First-principles data

Formula; Symmetry; System; Method; Remark; Result; observed
Nb2O5; Pmm2; -; DFT (PBEsol); -; "lattice constant a 3.810 Å; lattice constant b 7.319 Å; lattice constant c 6.189 Å; density 5.115 g/cm³; mean distance to the nearest neighbour 1.918 Å"; Nb2O5 (phase not stated): density 4.6 g/cm³ (given as specific gravity)
Ni₈CN; #123; treated as non-magnetic; DFT (PBEsol); doubtful: it includes the strain energy of another functional's geometry; energy relative to the ferromagnetic start 8.25 meV per Ni atom; -
YBCO (YBa2Cu3O7); -; -; PW91; -; density of states within about 0.4 eV of the Fermi level 0.324 states/eV per atom; -
Ge2BiSb3Te8; R3m; -0.75% biaxial strain in the (0001) plane; rev-vdW-DF2; -; "energy relative to the unstrained cell 0.797 meV/atom; mean in-plane stress, positive in tension -0.533 GPa"; -
YCuTe2; P3m1; -; PET-MAD-S 1.6+D3(BJ) (machine-learned potential); -; lowest optical phonon at the zone centre (negative if imaginary) 73.23 cm⁻¹; -
Ge₄SSe₃; #6; (001)-plane biaxial strain: -1%; TASK; -; calculated band gap 1.11 eV; GeS0.25Se0.75 (alloy, Pnma): band gap 1.27 eV (nanostructure, diffuse reflectance)
Nb₃Mo₃CoAg; #146; under biaxial strain of +1.5% in the (0001) plane, other dimensions fixed; MACE-MPA-0 (machine-learned potential); -; "energy relative to the unstrained cell 8.511 meV/atom; mean in-plane stress, positive in tension 5.392 GPa"; -
chalcopyrite CuGaSe₂; -; under biaxial strain of +1.6% in the (001) plane, other dimensions fixed; DFT (PBEsol); -; "energy relative to the unstrained cell 4.893 meV/atom; mean in-plane stress, positive in tension 2.270 GPa"; -
WMoS₄; #160; (0001)-plane biaxial strain: -2.4%; DFT-LDA; -; hole mass (harmonic mean over directions) 0.768 m_e; -
Co; #225; -; r2SCAN meta-GGA; -; "elastic constant C12 179.9 GPa; elastic constant C44 171.5 GPa; largest spin moment on one atom 1.854 μB; Poisson's ratio (Hill average) 0.285; longitudinal speed of sound in a polycrystal 6.304 km/s; transverse speed of sound in a polycrystal 3.454 km/s"; "C12 160 GPa (298 K), C44 92 GPa (298 K), Poisson's ratio 0.337 (β (fcc), 298 K); Co (P63/mmc): longitudinal speed of sound 5.73 km/s (298 K); Co (cubic close-packed (fcc), nanocrystalline, Fm-3m): ordered moment 1.8 μB (film, 21.6 nm, for Co, 300 K, SQUID magnetometry); Co (hcp, P63/mmc): transverse speed of sound 3037 m/s (polycrystal)"
Ba-122 (BaFe₂As₂); -; +1.6% [001] uniaxial strain; DFT (PBEsol); -; mean transverse strain -0.506 %; -
Cu₃GeO₄; #8; -; rev-vdW-DF2; -; "density 6.087 g/cm³; mean distance to the nearest neighbour 1.936 Å; lattice constant a 5.370 Å; lattice constant b 3.916 Å; lattice constant c 8.892 Å; β of the conventional cell 107.3 °"; -